Calculated properties

Q: What does HSE give for rhombohedral Hf2Zr2C3O (R-3m, #166) (pressurized to 15 GPa)?
A: The theoretical band gap E_g is 0.00 eV.

Task: estimate the WC result for trigonal RuAg2Cu3 (P3m1, #156).
Answer: density of states within about 0.2 eV of the Fermi energy 0.656 states/eV per atom and maximum site-projected spin moment 0.404 μB

Task: estimate the rVV10 result for monoclinic Sn2GeZnS4 (Pm, #6).
Answer: formation energy -0.58 eV atom⁻¹

Q: What does SevenNet-l3i5 (machine-learned potential) give for rhombohedral LiRuSe3 (R-3, #148)?
A: The C44 is 6.69 GPa, the isotropic Poisson ratio (VRH) is 0.398, the polycrystalline longitudinal elastic wave velocity v_l is 3.529 km s⁻¹, the shear sound speed (polycrystalline) is 1.450 km s⁻¹ and the elastic Debye temperature θ_D is 180.4 K.

Task: estimate the PET-OMat-S (machine-learned potential) result for tetragonal WFeRu6 (P4/mmm, #123) (shear strain of +2.25% between the [001] and [110] directions) (remark: not the ground state).
Answer: strain energy E_s 4.156 meV atom⁻¹ and shear stress 4.310 GPa

Task: estimate the SevenNet-0 (machine-learned potential) result for BaBi2O6 (C2/c).
Answer: V/N 18.0 A^3/atom

Q: What does GGA-PBEsol give for hexagonal CuCN2 (P6_3/mmc, #194)?
A: The V/N is 9.9 A^3/atom.
In the lab, CuCN2 (Cmcm) shows a volume of 10.86 Å³/atom (diffraction).

Task: estimate the HSE result for cubic VCu (Pm-3m, #221) (lattice fixed to that of VRu).
Answer: density of states within about 0.2 eV of the Fermi energy 0.395 states/eV per atom, average Fermi velocity 2.298 10⁵ m/s, Hill shear modulus 41.47 GPa, Hill Young's modulus E_H 113.9 GPa, C11 167.3 GPa and C12 141.1 GPa

Task: estimate the PET-OMat-S (machine-learned potential) result for tetragonal NbRu5Al4 (P4/mmm, #123).
Answer: frequency of the lowest Γ-point optical mode (negative values denote imaginary frequencies) 72.09 cm^-1

Q: What does r²SCAN give for monoclinic AlInPSb (Pm, #6)?
A: The mean In-site bond distance (CN = 4) is 2.691 angstrom.

Q: What does rVV10 give for triclinic C12H14MnN4O14 (P-1, #2) (pressurized to 1.5 GPa)?
A: The maximum site-projected spin moment is 3.283 μB.

Q: What does WC give for orthorhombic Nb11Ta (Cmmm, #65) (pressurized to 9 GPa)?
A: The theoretical band gap E_g is 0.00 eV.

Q: What does AM05 give for orthorhombic LaPt4In (Cmmm, #65)?
A: The spectral reflectance at 589 nm is 61.27 %, the index of refraction at 589 nm is 2.616, the imaginary refractive index (589 nm) is 3.734, the index of refraction at 193 nm is 1.667 and the imaginary refractive index (193 nm) is 1.541.

Q: What does r2SCAN+rVV10 give for tetragonal TiNi4Zn2Ge (P4/mmm, #123) (100% unlike-species pairs, P4/mmm ordering)?
A: The V/N is 12.0 A^3/atom.

Q: What does r²SCAN give for orthorhombic ZnAlNO (Pmc2_1, #26)?
A: The theoretical band gap E_g is 2.50 eV.

Q: What does HSE give for CrMnAl2 (P4/mmm) (remark: doubtful)?
A: The frequency of the lowest Γ-point optical mode (negative values denote imaginary frequencies) is 153.7 cm^-1.

Q: What does mBJ give for orthorhombic Mg2Cd2ZnS5 (Imm2, #44)?
A: The strong-absorption onset (α = 10 μm⁻¹) is 4.593 eV, the spectral reflectance at 589 nm is 12.39 %, the index of refraction at 589 nm is 2.086, the imaginary refractive index (589 nm) is 0.000, the index of refraction at 193 nm is 2.793 and the imaginary refractive index (193 nm) is 0.920.

Q: What does LDA give for rock-salt SnSe (Fm-3m, #225) (starting from the Pmmn structure) (remark: doubtful: it includes the strain energy of another functional's geometry)?
A: The total energy with respect to the Cmcm structure is -5.85 meV atom⁻¹.

Q: What does GGA-PBEsol give for trigonal CsGeBiI6 (P-31m, #162)?
A: The theoretical band gap E_g is 0.58 eV.

Task: estimate the LDA+U result for tetragonal K2FeF5 (P4/mmm, #123).
Answer: maximum site-projected spin moment 4.263 μB
Measurements on K2FeF5 (Pna21) find an ordered moment of 3 μB (for Fe, neutron diffraction).

Task: estimate the BEEF-vdW result for trigonal Cr2MoSe4Te2 (P3m1, #156) (remark: not the ground state; doubtful).
Answer: V/N 23.2 A^3/atom

Q: What does PBEsol+U give for monoclinic TiGeO4 (Cm, #8)?
A: The electron effective mass is 0.82 m0.

Q: What does HLE17 give for rhombohedral NaTbO2 (R-3m, #166)?
A: The total magnetic moment per atom is 1.50 μ_B/atom.

Task: estimate the r²SCAN result for monoclinic Na2H2Te (C2/c, #15).
Answer: B_0 20 GPa

Q: What does r²SCAN give for tetragonal K2HgSiTe4 (I-42m, #121)?
A: The formation energy is -0.65 eV atom⁻¹.

Q: What does r²SCAN give for monoclinic Sn3SeTe2 (C2/c, #15) (under biaxial strain of -0.8% in the (001) plane)?
A: The strain energy E_s is 0.922 meV atom⁻¹ and the half-trace of the in-plane stress tensor (compression negative) is -0.535 GPa.

Task: estimate the SCAN+rVV10 result for trigonal InAl3Sb3As (P3m1, #156).
Answer: formation energy -0.21 eV atom⁻¹

Q: What does PET-OMat-S (machine-learned potential) give for trigonal AgAu5Ga2Bi2 (P3m1, #156)?
A: The V/N is 23.5 A^3/atom.

Task: estimate the rev-vdW-DF2 result for MgSc2Te4 (R-3m).
Answer: V/N 28.7 A^3/atom

Task: estimate the vdW-DF-C09 result for rhombohedral GeMg3O4 (R-3m, #166) (remark: doubtful: it includes the strain energy of another functional's geometry).
Answer: formation energy -2.43 eV atom⁻¹

Task: estimate the r²SCAN result for tetragonal BaPdBN (P4/nmm, #129).
Answer: formation energy -0.91 eV atom⁻¹

Q: What does BEEF-vdW give for trigonal Na2CdSTe (P3m1, #156)?
A: The formation energy is -0.88 eV atom⁻¹.